Simulation summary

PBEsol run on barium metasilicate (BaSiO3) (space group P2_12_12_1, No. 19), substitutional gallium impurity at the silicon site, sublattice concentration 1/8 finished: calculated largest gap near EF = 4.495 eV, calculated HOMO-LUMO gap = 0.000 eV
HSE06 run on ordered W0.75Mo0.25Se1.5Te0.5 (space group Imm2, No. 44) finished: calculated largest gap near EF = 1.134 eV, calculated HOMO-LUMO gap = 1.134 eV
HSE06 run on Tl2LaRbBr6 (space group R3, No. 146), substitutional cesium impurity at the rubidium site, sublattice concentration 1/4 finished: calculated largest gap near EF = 4.840 eV, calculated HOMO-LUMO gap = 4.840 eV
DD-r²SCANH run on chalcopyrite zinc silicon diarsenide (space group I-42d, No. 122), substitutional titanium impurity at the silicon site, 25% Ti substitution finished: calculated largest gap near EF = 1.438 eV, calculated HOMO-LUMO gap = 1.438 eV [experiment: undoped ZnSiAs2 (I-42d): band gap = 1.7 eV]
r2SCAN run on ordered Sn0.25Ge0.75Se0.25Te0.75 (space group Pm, No. 6), substitutional silver impurity at the tin site, sublattice concentration 1/4 finished: calculated largest gap near EF = 0.575 eV, calculated HOMO-LUMO gap = 0.000 eV
DD-r²SCANH run on ZnO (space group F-43m) finished: calculated largest gap near EF = 3.137 eV, calculated HOMO-LUMO gap = 3.137 eV [experiment: band gap = 3.27 eV (zinc blende)]
DSH run on ordered MgSnP0.5As1.5 (space group C2, No. 5), substitutional nitrogen impurity at the phosphorus site, sublattice concentration 1/4 finished: calculated largest gap near EF = 1.255 eV, calculated HOMO-LUMO gap = 1.255 eV
PBEsol run on SnBePAs (space group I2_12_12_1, No. 24), substitutional lead impurity at the tin site, sublattice concentration 1/10 finished: calculated largest gap near EF = 0.457 eV, calculated HOMO-LUMO gap = 0.457 eV
r²SCAN+SOC run on ordered InP0.6Sb0.4 (space group C2, No. 5) finished: calculated largest gap near EF = 0.400 eV, calculated HOMO-LUMO gap = 0.400 eV
HSE06 run on GaScO3 (space group C2/c, No. 15), substitutional phosphorus impurity at the oxygen site (next to 1 Ga and 2 Sc), sublattice concentration 1/24 finished: calculated largest gap near EF = 1.710 eV, calculated HOMO-LUMO gap = 1.710 eV, total spin moment ms of the cell = 1 μB, largest atomic spin magnetic moment = 0.398 μB
r²SCAN+rVV10 run on NaMgIrH6 (space group F-43m) finished: calculated largest gap near EF = 3.897 eV, calculated HOMO-LUMO gap = 3.897 eV
HISS run on γ-gallium monoselenide (space group R3m, No. 160), substitutional rhenium impurity at the gallium site (site 1 of 2), sublattice concentration 1/14 finished: calculated largest gap near EF = 1.795 eV, calculated HOMO-LUMO gap = 1.795 eV [experiment: undoped GaSe (R3m): band gap = 2.0 eV]
HSE06 run on MgO8Cl2 (space group P21/c), S substituting for Cl, 1 in 8 finished: calculated largest gap near EF = 5.455 eV, calculated HOMO-LUMO gap = 2.535 eV, total spin moment ms of the cell = 1 μB, largest atomic spin magnetic moment = 0.550 μB
TASK run on CdI2-type nickel(IV) oxide, substitutional ruthenium impurity at the nickel site, sublattice concentration 1/9 finished: calculated largest gap near EF = 0.445 eV, calculated HOMO-LUMO gap = 0.061 eV
HSE06 run on ordered Mg0.125Zn0.875S0.125Se0.875 (space group Cm, No. 8), neutral copper in an interstitial position, periodic cell with 32 atoms finished: calculated largest gap near EF = 2.306 eV, calculated HOMO-LUMO gap = 0.000 eV
HSE06 run on ordered Cd0.5Zn0.5S (space group Pmm2, No. 25), neutral missing zinc atom (site 1 of 2), periodic cell with 24 atoms (remark: doubtful: the moment doesn't fit the electron count, so bands are partly filled on this k-mesh) finished: calculated largest gap near EF = 1.499 eV, calculated HOMO-LUMO gap = 0.000 eV, total spin moment ms of the cell = 1 μB, largest atomic spin magnetic moment = 0.288 μB